DFT results

When MgZn5Se2Te4 in #156 is calculated with r2SCAN0, the theoretical max. energy gap near E_F is 2.675 eV and the theoretical E_gap (HOMO-LUMO) is 2.675 eV.
We ran HSEsol on a C substitutional on N (4-fold site) in LaTaN2O in #26 (1-in-16 replacement) (remark: doubtful) and found that its theoretical max. energy gap near E_F is 0.926 eV. Experimentally, undoped LaTaN2O (phase not stated) has an optical gap of 2.0 eV (powder, diffuse reflectance onset).
When neutral H in an interstitial position in RbTlS in #160 (supercell size: 36 atoms) is calculated with r2SCAN, the theoretical max. energy gap near E_F is 1.562 eV and the theoretical E_gap (HOMO-LUMO) is 0.185 eV.
When a Br substitutional on O (next to 1 V) in cubic zirconium pyrovanadate in #205 (1-in-28 replacement) is calculated with PBE0, the theoretical max. energy gap near E_F is 2.861 eV, the theoretical E_gap (HOMO-LUMO) is 2.861 eV, the net spin magnetization integrated over the cell is 1 Bohr magnetons and the largest single-site spin moment (m_max) is 0.908 Bohr magnetons. In the lab, undoped ZrV2O7 (Pa-3) shows an optical gap of 2.05 eV (ceramic, 298 K, UV-vis absorption).
When layered hexagonal MgMoN2 is calculated with BLYP, the theoretical max. energy gap near E_F is 0.759 eV and the theoretical E_gap (HOMO-LUMO) is 0.759 eV.
We ran HSE06 on TiSn3S6Se2 in #166 and found that its theoretical max. energy gap near E_F is 1.044 eV and its theoretical E_gap (HOMO-LUMO) is 1.044 eV.
We ran HSE06 on a Sb substitutional on Te in magnesium ditelluride in #58 (1-in-32 replacement) and found that its theoretical max. energy gap near E_F is 0.986 eV and its theoretical E_gap (HOMO-LUMO) is 0.000 eV.
When InSnVBr6 in #149 is calculated with LDA, the theoretical max. energy gap near E_F is 0.751 eV and the theoretical E_gap (HOMO-LUMO) is 0.000 eV.
When Fr5AuBr4 in #69 is calculated with HSE06, the theoretical max. energy gap near E_F is 3.016 eV and the theoretical E_gap (HOMO-LUMO) is 3.016 eV.
We ran LDA on a Hg substitutional on B in magnesium boronitride in #123 (1-in-8 replacement) (remark: doubtful) and found that its theoretical max. energy gap near E_F is 0.898 eV.
We ran HSE06 on Mg2Cd4Se5Te in #156 and found that its theoretical max. energy gap near E_F is 1.156 eV and its theoretical E_gap (HOMO-LUMO) is 1.156 eV.
We ran HSE06 on a neutral Cu interstitial in Ba2ZrTiO6 in Fm-3m (30-atom cell) (remark: doubtful: a missing or small moment may come from starting with too little spin, or none) and found that its theoretical max. energy gap near E_F is 2.908 eV and its theoretical E_gap (HOMO-LUMO) is 0.000 eV. Experimentally, undoped Ba2ZrTiO6 (alloy, Pm-3m) has a band gap of 3.3 eV (diffuse reflectance).
We ran DD-r2SCANH on silicon(IV) oxide in #1 and found that its theoretical max. energy gap near E_F is 11.04 eV and its theoretical E_gap (HOMO-LUMO) is 11.04 eV. Experiment gives SiO2 (phase not stated) a band gap of 9.0 eV (indirect).
We ran HSE06 on a neutral Zn vacancy (site 1 of 2) in Hg2Zn2Se3Te in R3m (32-atom cell) and found that its theoretical max. energy gap near E_F is 0.552 eV and its theoretical E_gap (HOMO-LUMO) is 0.000 eV.
When an As substitutional on S (site 2 of 5) in Mo3S5Se in #156 (1-in-20 replacement) is calculated with HSE06 (remark: doubtful), the theoretical max. energy gap near E_F is 0.276 eV.
When a Sn substitutional on Ga (site 2 of 2) in In3Ga2P4As in #8 (1-in-6 replacement) is calculated with LDA, the theoretical max. energy gap near E_F is 0.211 eV and the theoretical E_gap (HOMO-LUMO) is 0.000 eV.
When BaLa2ZnO5 in #140 is calculated with GW (G₀W₀@PBEsol), the theoretical max. energy gap near E_F is 4.892 eV and the theoretical E_gap (HOMO-LUMO) is 4.892 eV. In experiments on BaLa2ZnO5 (I4/mcm), the optical gap is 4.7 eV (roughly, from a Tauc plot for an indirect gap, at an unstated temperature, by diffuse reflectance, on a powder).
When orthorhombic copper metagermanate is calculated with r2SCAN (remark: not the ground state), the theoretical max. energy gap near E_F is 1.020 eV and the theoretical E_gap (HOMO-LUMO) is 1.020 eV. In experiments on it, the optical gap is 3.5 eV (roughly, at an unstated temperature, from the absorption edge).
When an I substitutional on Se (site 3 of 5) in Pb2Sn4SSe5 in #1 (1-in-10 replacement) is calculated with HSE06, the theoretical max. energy gap near E_F is 0.709 eV and the theoretical E_gap (HOMO-LUMO) is 0.000 eV.
We ran LDA on CsRbTeF6 in P3 and found that its theoretical max. energy gap near E_F is 4.707 eV and its theoretical E_gap (HOMO-LUMO) is 4.707 eV.
We ran HSE06 on La2CoPtO6 in P21/c and found that its theoretical max. energy gap near E_F is 3.537 eV, its theoretical E_gap (HOMO-LUMO) is 3.537 eV and its largest single-site spin moment (m_max) is 2.661 Bohr magnetons. In experiments on La2CoPtO6 (P21/c), the ordered moment is 2.8 μB (monoclinic double perovskite, for Co, 12 K, neutron powder diffraction).
We ran DD-r2SCANH on MgCdSe2 in #26 and found that its theoretical max. energy gap near E_F is 3.254 eV and its theoretical E_gap (HOMO-LUMO) is 3.254 eV.
When a Si substitutional on Ga in GaAl3N4 in #4 (1-in-4 replacement) is calculated with LDA, the theoretical max. energy gap near E_F is 3.764 eV and the theoretical E_gap (HOMO-LUMO) is 0.000 eV. Measurements on Al0.75Ga0.25N (alloy, wurtzite, P63mc) find a band gap of 5.25 eV (film, 300 K, deep-UV photoluminescence).
When a Si substitutional on Bi in Ca4BiTe2I in #139 (1-in-4 replacement) is calculated with DD-RSH-CAM (remark: doubtful), the theoretical max. energy gap near E_F is 0.903 eV and the theoretical E_gap (HOMO-LUMO) is 0.903 eV.
When a neutral Te vacancy in Mo2SSe2Te in P3m1 (24-atom cell) is calculated with LDA, the theoretical max. energy gap near E_F is 0.361 eV and the theoretical E_gap (HOMO-LUMO) is 0.361 eV.
We ran DD-RSH-CAM on an Ir substitutional on Pb (6-fold site) in tetragonal lead tetroxide (1-in-12 replacement) and found that its theoretical max. energy gap near E_F is 2.208 eV, its theoretical E_gap (HOMO-LUMO) is 2.208 eV, its net spin magnetization integrated over the cell is 1 Bohr magnetons and its largest single-site spin moment (m_max) is 0.624 Bohr magnetons. Experimentally, undoped Pb3O4 (red lead, P42/mbc) has a band gap of 2.14 eV.
We ran BEEF-vdW on orthorhombic potassium metaniobate and found that its theoretical max. energy gap near E_F is 2.161 eV and its theoretical E_gap (HOMO-LUMO) is 2.161 eV.
We ran DD-RSH-CAM on W2Mo2S5Se3 in #8 and found that its theoretical max. energy gap near E_F is 1.385 eV and its theoretical E_gap (HOMO-LUMO) is 1.385 eV.
When a neutral K interstitial in KCuSe in P63/mmc (24-atom cell) is calculated with HSE06, the theoretical max. energy gap near E_F is 1.131 eV and the theoretical E_gap (HOMO-LUMO) is 0.000 eV.
We ran vdW-DF-cx on a neutral Sr vacancy (site 1 of 2) in Sr5Cu2O8 in I4/mmm (45-atom cell) (remark: doubtful: the moment doesn't fit the electron count, so bands are partly filled on this k-mesh) and found that its theoretical max. energy gap near E_F is 0.467 eV and its theoretical E_gap (HOMO-LUMO) is 0.000 eV.
We ran DD-RSH-CAM on Na4NiTeO6 in P-1 and found that its theoretical max. energy gap near E_F is 5.984 eV, its theoretical E_gap (HOMO-LUMO) is 5.984 eV and its largest single-site spin moment (m_max) is 1.826 Bohr magnetons.
We ran TASK on a neutral missing Ge atom in lithium zinc orthogermanate in #31 (supercell size: 32 atoms) and found that its theoretical max. energy gap near E_F is 3.211 eV and its theoretical E_gap (HOMO-LUMO) is 1.286 eV.